Calculated properties

## Y2Ga4ScAlN8 [Amm2]
GGA-PBEsol results
volume per atom: 13.0 A^3/atom

## PoTi [P6₃/mmc, no. 194]
r²SCAN results
volume per atom: 23.6 A^3/atom
measured: volume = 22.66 Å³/atom (diffraction)

## HfGeO4 [P-421m]
MACE-MPA-0 (machine-learned potential) results
volume per atom: 11.1 A^3/atom
measured: HfGeO4 (I41/a): volume = 10.34 Å³/atom (diffraction)

## BiHfSc [P4/nmm, no. 129]
PET-OMAD-S (machine-learned potential) results
volume per atom: 23.4 A^3/atom

## Al₂CuGaIr₂Ti₃ [Amm2, no. 38]
GGA-PBEsol results
volume per atom: 14.6 A^3/atom

## ScAlSe3 [Cmc21]
HSE06+D3 results
volume per atom: 23.8 A^3/atom

## Ga₆Ti₅V [Immm, no. 71]
r2SCAN+D3(BJ)-ATM results
volume per atom: 14.9 A^3/atom

## Co₅Fe [Cmmm, no. 65]
MEAM (force field) results
volume per atom: 11.2 A^3/atom